Computed values

DFT-PBEsol gives BiNiO3 (#161) ((0001) plane strained biaxially by +0.5%) a lattice strain Δd/d_0 of the (0001) planes of -0.576 %.

SevenNet-0 (machine-learned potential) predicts that TiCrC2 (P4/mmm) has an energy relative to the ordered R-3m structure of 54.98 meV per atom.

HSE06@PBE gives rutile GeO2 (#136) (at p = 9 GPa) a calculated minimum vertical band gap of 3.917 eV. Measurements on GeO2 (rutile, P42/mnm) at ambient pressure find a band gap of 4.68 eV.

DFT-PBE predicts that BiO6Sr2Ta (#123) (at p = 12 GPa) has a volumetric change of -7.899 %.

PBE+D3 gives CdCuS2 (P3m1) (remark: doubtful: it includes the strain energy of another functional's geometry) an enthalpy of formation of -0.39 eV per atom.

HSE06@PBE gives In5N8Y3 (#35) ((001) plane strained biaxially by +1.2%) a calculated band gap E_g of 1.88 eV.

LAK gives MoN2W (#38) a calculated band gap E_g of 0.00 eV.

DFT-PBEsol predicts that K2NiF4-type O4Sr2Ti ((100) plane strained biaxially by -0.75%) has a lowest zone-center optical phonon frequency (negative if imaginary) of 115.5 1/cm.

DFT-PBEsol gives L12 Au3Pd an atomic volume of 16.6 Å³ per atom.

DFT-PBE gives a two-dimensional crystal of HfPtS4 a mean distance to the closest neighbouring atom of 2.451 Å, a thickness excluding van der Waals radii of 2.940 Å, a length of lattice vector a of 3.613 Å, a lattice parameter b of 5.973 Å and an average Hf-site bond length (6 nearest neighbors) of 2.551 Å.

RPBE predicts that GeN2Zn (#160) has a Hill-averaged shear modulus G_H of 66.09 GPa, a VRH Young's modulus of 168.9 GPa, an elastic constant C11 of 231.3 GPa, an elastic constant C12 of 97.91 GPa, an elastic constant C13 of 59.26 GPa and an elastic constant C33 of 246.3 GPa.

DFT-PBEsol predicts that O2Ti (#152) has an elastic constant C33 of 54.95 GPa, an elastic constant C44 of 8.34 GPa, a Voigt-Reuss-Hill Poisson ratio ν_VRH of 0.333, a v_L (polycrystal) of 4.831 km/s, a polycrystalline shear wave velocity of 2.419 km/s and an elastic Debye temperature θ_D of 299.2 K. In experiments on O2Ti (rutile, P42/mnm), the Poisson's ratio is 0.29 (isotropic polycrystalline average), the longitudinal speed of sound is 9.15 km/s (polycrystal), the transverse speed of sound is 5.04 km/s (isotropic polycrystalline average) and the Debye temperature is 726 K.

MACE-MPA-0+D3(BJ) (machine-learned potential) gives N5Sc4Y (#166) (+1% uniaxial strain parallel to [0001]) a strain energy per atom of 1.461 meV per atom and a uniaxial stress (+ tensile, − compressive) of 3.950 GPa.

DFT-PBEsol predicts that Be4MgSSe4 (#44) (remark: without LO-TO splitting) has a highest phonon wavenumber at q = 0 (without LO–TO splitting) of 593 1/cm.

SevenNet-l3i5 (machine-learned potential) predicts that rhombohedral Bi (at p = 3 GPa) (remark: without LO-TO splitting) has a highest phonon wavenumber at q = 0 (without LO–TO splitting) of 97 1/cm. When Bi (rhombohedral, R-3m) at ambient pressure is measured, the highest zone-centre phonon is 100 cm⁻¹ (inelastic neutron scattering).

vdW-DF-cx gives GaIn3O6 (#146) an enthalpy of formation of -1.74 eV per atom.

DFT-PBEsol gives As2P2Zn4Zr (#123) a calculated band gap E_g of 0.00 eV.

GFN1-xTB (tight binding) gives GaIn2N3 (#8) (-2.4% uniaxial strain parallel to [001]) an atomic volume of 15.6 Å³ per atom.

hybrid DFT (HSE06) predicts that Mn2OTe (#156) has a calculated band gap E_g of 0.00 eV.

r2SCAN+D3(BJ) gives BBe2F2KO3 (#155) an atomic volume of 11.1 Å³ per atom. Experiment gives it a volume of 11.78 Å³/atom (diffraction).

DFT (r2SCAN) gives Ni2HfTiO6 (R3) (-1.6% biaxial strain in the (0001) plane) a length of lattice vector a of 5.079 Å, a c lattice constant of 13.97 Å, a ρ_calc of 7.021 g/cc, a mean distance to the closest neighbouring atom of 1.952 Å, a min. Ni–1NN distance of 2.009 Å and a longest Ni bond length in the first coordination shell of 2.120 Å.

GFN1-xTB (tight binding) gives GeSi15 (Amm2) (+0.5% biaxial strain in the (010) plane) a hole effective mass m_h* harmonically averaged over directions of 0.304 m₀, a strain energy per atom of 0.564 meV per atom and an average of the two in-plane principal stresses (tension taken as positive) of 0.821 GPa.

PET-MAD-S 1.6+D3(BJ) (machine-learned potential) predicts that Mo2Se3Te (P3m1) has an atomic volume of 21.8 Å³ per atom.

DFT-PBE gives Sr2ZrSnO6 (I4/m) an electron band mass of 0.47 m₀.

DFT (r2SCAN) gives KMnZrF7 (Cmcm) a magnetic moment per atom of 0.50 Bohr magnetons per atom.

DFT-PBEsol gives a two-dimensional crystal of GaIn2SSe2 (uniaxial ε = +0.75% along the shortest lattice translation) a CBM depth below vacuum of 4.49 eV.

MACE-MPA-0 (machine-learned potential) gives AsIn3Sb2 (#119) (remark: without LO-TO splitting) a highest phonon wavenumber at q = 0 (without LO–TO splitting) of 194 1/cm.

DFT-PBEsol predicts that vacancy-ordered double perovskite Cl6Cs2W has a ρ_calc of 4.246 g/cc, a mean distance to the closest neighbouring atom of 2.635 Å, a length of lattice vector a of 10.12 Å and an average W-site bond length (6 nearest neighbors) of 2.365 Å. Experiment gives it a = 10.326 Å (synchrotron powder X-ray diffraction).

SevenNet-l3i5 (machine-learned potential) gives Hf2LaO7Y (#74) ((100) plane strained biaxially by -0.5%) a strain energy per atom of 0.704 meV per atom and an average of the two in-plane principal stresses (tension taken as positive) of -1.617 GPa.

WC predicts that Al3Cu (#123) has an atomic volume of 14.7 Å³ per atom.

SevenNet-l3i5 (machine-learned potential) predicts that VNiSi (F-43m) has a v_L (polycrystal) of 7.726 km/s, a polycrystalline shear wave velocity of 3.010 km/s and an elastic Debye temperature θ_D of 424.9 K.

DFT (LDA) gives ZrTiN2 (P3m1) (-0.5% biaxial strain in the (0001) plane) a lattice strain Δd/d_0 of the (0001) planes of 0.426 %.